Calculated properties

With PET-OMat-S (machine-learned potential), we obtain for Si8C5Ge3 [Cm] a Debye temperature ΘD from the average sound velocity of 653.3 K. With rVV10, we obtain for NaBiS₂ [#141] an effective mass of electrons of 0.15 mₑ. Calculations on Co₃PdSi₄ [#146] with GGA-PBE yield a DOS near EF (about ±0.2 eV) of 0.424 states/eV per atom. Calculations on In₃B₅N₈ [#5] with GGA-PBE yield a mean distance between the In site and its first-shell neighbors of 2.129 Å. With MACE-MPA-0 (machine-learned potential), we obtain for TaGe₂Sb [#160] (remark: doubtful: it relaxed to a cell whose proportions differ from the given one's by over 8%) an elastic tensor component C44 of 7.72 GPa. Experimentally, unstrained Ge2Sb2Te5 (hexagonal, P-3m1) has an optical gap of 0.5 eV. Calculations on hexagonal Ge2Sb2Te5 [P-3m1] (-1% biaxial strain in the (0001) plane) with LDA (VWN) yield a calculated band-gap energy of 0.30 eV. With MACE-MPA-0 (machine-learned potential), we obtain for Pd2Cu2InGa [P-6m2] a softest optical mode frequency at q = 0 (negative if unstable) of -54.03 cm-1. With r2SCAN meta-GGA, we obtain for HfTi₃O₈ [#71] (+1.5% uniaxial deformation along [010], cell otherwise fixed) a calculated smallest direct gap of 2.464 eV. Experiment gives GaP (F-43m) a density of 4.1297 g/cm³ (single crystal, 300 K). Experiment gives GaP (P63mc) a = 3.839, c = 6.34 Å (nanostructure, powder X-ray diffraction). Calculations on wurtzite GaP with GGA-PBEsol yield a length of lattice vector a of 3.831 Å, a c-axis lattice parameter of 6.315 Å, a theoretical density of 4.167 g cm⁻³, a mean nearest-neighbour (NN) spacing of 2.351 Å, a d_min(Ga–first shell) of 2.351 Å and a first-shell Ga bond distance (max.) of 2.361 Å. With GGA-PBEsol, we obtain for Cd2SSe [R-3m] a theoretical density of 6.626 g cm⁻³, a mean nearest-neighbour (NN) spacing of 2.743 Å, a length of lattice vector a of 3.901 Å, a c-axis lattice parameter of 19.16 Å and a mean Cd-site bond distance (CN = 6) of 2.761 Å. With DFT-LDA, we obtain for Fe3Co3Si2 [R3m] (-3% biaxial strain in the (0001) plane) (remark: doubtful) a DOS near EF (about ±0.2 eV) of 0.421 states/eV per atom and a degree of spin polarisation around EF of -1.34 %. Calculations on TiTaSi₄ [#38] (biaxial ε∥ = -0.75%, (001) plane) with MACE-MPA-0 (machine-learned potential) yield a ΔE vs. the undeformed cell of 2.004 meV atom⁻¹ and a mean biaxial stress (tension positive) of -2.966 GPa. Calculations on InScAl₄N₆ [#156] with GGA-PBEsol yield an effective mass of electrons of 0.37 mₑ. Calculations on WReO6 [P4/mmm] (on the lattice of WMoO6) with GGA-PBE yield a mean nearest-neighbour (NN) spacing of 1.902 Å and a mean Re-site bond distance (CN = 6) of 1.903 Å. Calculations on a sheet of YCI (uniaxially strained by +1.5% along a shortest lattice vector) with GGA-PBEsol yield a work function Φ of 4.44 eV. Calculations on B2 HfRu [#221] with SCAN yield a DOS near EF (about ±0.2 eV) of 0.177 states/eV per atom and a mean Fermi velocity ⟨vF⟩ of 7.150 10⁵ m/s. Calculations on HfZrSi2O8 [I-4m2] (-1% biaxial strain in the (110) plane) with GGA-PBE yield a length of lattice vector a of 6.655 Å, a c-axis lattice parameter of 5.958 Å, a theoretical density of 5.714 g cm⁻³, a mean nearest-neighbour (NN) spacing of 1.719 Å, a d_min(Hf–first shell) of 2.135 Å and a first-shell Hf bond distance (max.) of 2.252 Å. As measured, SiO2 (amorphous) has an electron mass of 0.5 m_e (film, tunnelling effective mass, thermally grown thin oxide, Fowler-Nordheim tunnelling). Calculations on beta-tridymite SiO₂ (biaxially strained by -3% in the (11-20) plane, cell otherwise fixed) with GGA-PBE yield an effective mass of electrons of 0.61 mₑ. With PET-MAD-S 1.6 (machine-learned potential), we obtain for YSc₄N₅ [#71] (biaxial ε∥ = -3%, (100) plane) a ΔE vs. the undeformed cell of 31.24 meV atom⁻¹ and a mean biaxial stress (tension positive) of -14.71 GPa. With GGA-PBE, we obtain for SnGe₂Se₂Te [#156] (under uniaxial strain of +1.5% in the [11-20] direction) a volume per atom of 26.7 Å³/atom. Calculations on GaB₃N₂As₂ [#156] with PET-OMAD-S (machine-learned potential) yield a volume per atom of 11.1 Å³/atom. Calculations on RuPI [#187] with rev-vdW-DF2 yield a DOS near EF (about ±0.2 eV) of 1.176 states/eV per atom. With GGA-PBEsol, we obtain for Hf₂ZrTiSe₈ [#121] a ΔEf of -1.02 eV per atom. Calculations on Na4Br3Cl [Pm-3m] with GGA-PBEsol yield a softest optical mode frequency at q = 0 (negative if unstable) of 54.37 cm-1, a one-third of the trace of the high-frequency dielectric tensor of 2.840, a long-wavelength index of refraction (isotropic average) of 1.685 and an extraordinary minus ordinary refractive index of 0.000.